{"compound": "Ag2GeSe4Si", "space_group": "Fmm2", "method": "r2SCAN", "V/N [Å3/atom]": 24.9}
{"compound": "CaIr2Si2Sr", "space_group": "P4mm", "method": "PET-OMat-S (machine-learned potential)", "V/N [Å3/atom]": 21.8}
{"compound": "zircon-type HfO4Si", "method": "r²SCAN+D3(BJ)-ATM", "V/N [Å3/atom]": 10.7, "experimental value": "volume = 10.73 Å³/atom (diffraction)"}
{"compound": "AgLa2Rh2", "space_group": "P2/m", "system": "(001)-plane biaxial strain: -2.4%", "method": "PET-MAD-S 1.6 (machine-learned potential)", "V/N [Å3/atom]": 22.6}
{"compound": "In2S3Si2Te3", "space_group": "Cm", "method": "HSE06+D3(BJ)", "V/N [Å3/atom]": 24.9}
{"compound": "BaF6Sn", "space_group": "Fm-3m", "method": "PBEsol", "V/N [Å3/atom]": 23.4}
{"compound": "Al3AsIn3Sb5", "space_group": "P3m1", "method": "r2SCAN", "V/N [Å3/atom]": 31.1}
{"compound": "Ta", "space_group": "Im-3m", "system": "+2% uniaxial strain along [001]", "method": "PET-OMat-S (machine-learned potential)", "V/N [Å3/atom]": 18.3, "experimental value": "unstrained Ta (Im-3m): volume = 18.06 Å³/atom (diffraction)"}